Simulation summary

orthorhombic lutetium molybdate; DFT (r2SCAN); calculated band gap: 4.40 eV
In2HfS3 [P21/m]; hybrid DFT (HSE06); calculated band gap: 0.56 eV
InAsO4 (indium arsenate) [Cmcm, #63]; hybrid DFT (HSE06); calculated band gap: 3.52 eV
Ni3In7 [Im-3m]; hybrid DFT (HSE06); calculated band gap: 0.00 eV
Fe5Ir3 [R-3m, #166]; r2SCAN+rVV10; calculated band gap: 0.00 eV
ordered Cd0.75Zn0.25Se [P-43m, #215]; hybrid DFT (HSE06); calculated band gap: 1.70 eV
neodymium orthoferrite perovskite; hybrid DFT (HSE06) (remark: 4f levels left out); calculated band gap: 3.63 eV; vs observed: optical gap 2.06 eV (orthorhombic)
Ag3CuS2 [I41/a, #88]; DD-r2SCANH with spin-orbit coupling; calculated band gap: 2.00 eV; vs observed: Ag3CuS2 (jalpaite, I41/amd): optical gap 1.05 eV (optical reflectance)
Cu2ZnSiTe3S [Cm]; r2SCAN+rVV10; calculated band gap: 0.55 eV
Heusler Co2HfAl; DFT (r2SCAN); calculated band gap: 0.00 eV
MgGa2Se2S2 [R-3m, #166]; hybrid DFT (HSE06); calculated band gap: 2.38 eV
fcc iridium [Fm-3m, #225]; DFT (r2SCAN); calculated band gap: 0.00 eV; vs observed: band gap 0 eV (a metal, no gap)